First-principles data

Task: estimate the LDA result for Mo4S5Se3 (P3m1, #156) (ε_biax = -1% in the (0001) plane).
Answer: directionally averaged hole effective mass (harmonic mean) 1.075 mₑ

Task: estimate the PET-MAD-S 1.6 (machine-learned potential) result for LaAl2Ge2 (P-3m1, #164).
Answer: cell volume per atom 22.4 Å^3/atom
When it is measured, the volume is 22.43 Å³/atom (diffraction).